Simulation summary

Crystal & Space group & Case & Functional & Remark & Result & expt. \\
\hline
RuPtO$_4$ & Cmmm, #65 & +1.2% biaxial strain in the (001) plane & HISS & doubtful: the run may have ended in a false, metastable or unconverged electronic or spin state; without LO-TO splitting & highest-frequency Γ mode without LO–TO splitting 813 cm⁻¹ & - \\
K2PbHgCl6 & R3 & - & HSE06 & - & CBM effective mass 0.46 m_0 & - \\
half-Heusler TaIrGe & - & - & mBJ & - & CBM effective mass 0.29 m_0 & - \\
ordered Cd$_{0.25}$Zn$_{0.25}$Hg$_{0.5}$S$_{0.25}$Te$_{0.75}$ & Amm2, #38 & - & r2SCAN & - & ΔH$_f$ -0.40 eV atom⁻¹ & - \\
ordered Rb$_2$Se$_{0.5}$Te$_{0.5}$ & R$\bar{3}$m, #166 & -1.2% biaxial strain in the (11-20) plane & r2SCAN & without LO-TO splitting & highest-frequency Γ mode without LO–TO splitting 108 cm⁻¹ & - \\
ordered Ba$_{0.5}$Sr$_{0.5}$Sn$_2$As$_2$ & P2/m, #10 & on the lattice of BaSrGe4As4 & r²SCAN+rVV10 & - & mean nearest-neighbour distance 2.752 Å; average of the 3 shortest interatomic distances from the Sn site 2.688 Å & - \\
SrZn$_2$F$_6$ & C2/m, #12 & +1.2% biaxial strain in the (001) plane & SevenNet-l3i5+D3(BJ) (machine-learned potential) & - & strain energy E$_s$ 1.162 meV atom⁻¹; mean in-plane stress σ$_∥$ (positive = tensile) 1.025 GPa & - \\
ordered Cd$_{0.8}$Hg$_{0.2}$Te & I$\bar{4}$m2, #119 & - & PBEsol & - & Debye characteristic temperature from elastic data 155.0 K & - \\
TlInSeBr6 & I-4 & - & PET-OMat-S (machine-learned potential) & doubtful: the cell and its end members may not have kept one structure & mixing enthalpy with respect to I4/m Tl$_2$SeBr$_6$ and I4/m In$_2$SeBr$_6$ 0.042 meV atom⁻¹ & - \\
ZrCu$_2$Ge & Fm$\bar{3}$m, #225 & - & HSE06 & - & volume per atom 15.1 Å³/atom & - \\
LuGa$_4$N$_5$ & I4/m, #87 & - & r²SCAN+D3(BJ)-ATM & - & volume per atom 10.3 Å³/atom & - \\
Au2BrI & P-421m & +1% uniaxial strain along [110] & r²SCAN+D3(BJ) & - & average lateral strain -0.339 % & - \\
FeCo2Ga & Fm-3m & -0.75% uniaxial strain along [111] & CHGNet 0.3.0 (machine-learned potential) & - & strain energy E$_s$ 0.415 meV atom⁻¹; uniaxial tensile stress (negative in compression) -1.476 GPa & - \\
KRbAg$_2$ZrTe$_4$ & P2, #3 & - & HSE06 & - & lowest zone-center optical phonon frequency (negative if imaginary) 32.85 cm⁻¹ & - \\
Mg$_2$OS & Cm, #8 & - & PBEsol & - & lowest zone-center optical phonon frequency (negative if imaginary) 89.17 cm⁻¹ & - \\
Hf$_2$RuNi & P4/mmm, #123 & on the lattice of Hf2RuRh & MS-PBEl & - & computed E$_g$ 0.00 eV & - \\
Rb$_2$SCl$_4$I$_2$ & I4/mmm, #139 & - & r²SCAN+D4 & - & hole eff. mass (directional harmonic avg.) 0.233 m_0 & - \\
Pb$_3$CdTe$_4$ & P4/mmm, #123 & - & PET-MAD-S 1.6 (machine-learned potential) & - & bulk elastic modulus 40 GPa & - \\
W$_3$NbC$_4$ & P$\bar{6}$m2, #187 & - & LDA (VWN) & - & mean density of states in a window of roughly ±0.2 eV centred on E$_F$ 0.318 states/eV per atom & - \\
GaAlWO$_6$ & P$\bar{3}$1c, #163 & - & r²SCAN+D3(BJ) & without LO-TO splitting & highest-frequency Γ mode without LO–TO splitting 840 cm⁻¹ & - \\
4H-Cu & P63/mmc & - & r2SCAN & - & volume per atom 11.4 Å³/atom & Cu (Fm-3m): volume = 11.79 Å³/atom (293 K, diffraction) \\
RbCuC$_2$ & P4/mmm, #123 & - & LDA & - & computed E$_g$ 1.67 eV & - \\
ordered CaS$_{0.25}$Se$_{0.75}$ & Cmmm, #65 & -3.6% biaxial strain in the (001) plane & HSE06 & - & computed E$_g$ 2.77 eV & - \\
NbPtGe & P2$_1$/m, #11 & - & r2SCAN & - & ΔH$_f$ -0.46 eV atom⁻¹ & - \\